DFT-PBE predicts that Sr2HfTiO6 in P4/mmm (at 6 GPa) has an a of 4.013 Å, a lattice constant c of 7.960 Å, a mass density of 6.445 g/cm3, a mean NN distance of 2.130 Å, a distance from titanium to the closest atom in its first coordination shell of 1.914 Å and a d_max from Ti to its first coordination shell of 2.007 Å.
DFT-PBEsol predicts that rhombohedral Al4C3 in R-3m, #166 (+3% biaxial strain in the (11-20) plane) has an a of 3.403 Å, a lattice constant c of 25.73 Å, a mass density of 2.843 g/cm3, a mean NN distance of 1.995 Å, a distance from carbon to the closest atom in its first coordination shell of 1.964 Å and a d_max from C to its first coordination shell of 2.261 Å. When unstrained Al4C3 (D71, R-3m) is measured, the density is 2.95 g/cm³. When unstrained Al4C3 (D7_1, R-3m) is measured, a = 3.32, c = 24.95 Å.
DFT-PBE predicts that tetragonal NaBiO2 in P4mm, #99 has an a of 4.143 Å, a mass density of 6.493 g/cm3, a mean NN distance of 2.247 Å, a distance from sodium to the closest atom in its first coordination shell of 2.280 Å and a d_max from Na to its first coordination shell of 2.280 Å.
DFT-PBE gives rhombohedral Sc2InGaO6 in R3, #146 (+1.5% biaxial strain in the (0001) plane) an a of 5.413 Å, a lattice constant c of 14.13 Å, a mass density of 5.146 g/cm3, a mean NN distance of 2.054 Å, a distance from scandium to the closest atom in its first coordination shell of 2.079 Å and a d_max from Sc to its first coordination shell of 2.217 Å.
DFT-PBEsol gives trigonal YAl3Ga2N6 in P3m1, #156 an a of 3.012 Å, a lattice constant c of 14.73 Å, a mass density of 5.643 g/cm3 and a mean NN distance of 2.104 Å.
DFT-PBEsol gives KInP2S7 in C2 (-0.75% biaxial strain in the (001) plane) an a of 8.694 Å, a cell length b of 9.902 Å, a lattice constant c of 6.356 Å, a mass density of 2.710 g/cm3, a mean NN distance of 2.202 Å and a distance from potassium to the closest atom in its first coordination shell of 3.324 Å. Experimentally, KInP2S7 (C2) has a = 8.751, b = 9.969 Å (X-ray diffraction, on the paper's own axes). Experimentally, unstrained KInP2S7 (phase not stated) has a density of 2.686 g/cm³ (single crystal, calculated from X-ray cell).
DFT-PBEsol predicts that hexagonal LaRu3GeSi in P-6c2, #188 has an a of 5.600 Å, a lattice constant c of 7.364 Å, a mass density of 9.014 g/cm3 and a mean NN distance of 2.574 Å.
DFT-PBEsol gives monoclinic Al2Ga2P2AsSb in Cm, #8 (-1% biaxial strain in the (100) plane) an a of 13.39 Å, a cell length b of 3.976 Å, a lattice constant c of 6.878 Å, a mass density of 4.163 g/cm3, a mean NN distance of 2.400 Å and a distance from arsenic to the closest atom in its first coordination shell of 2.404 Å.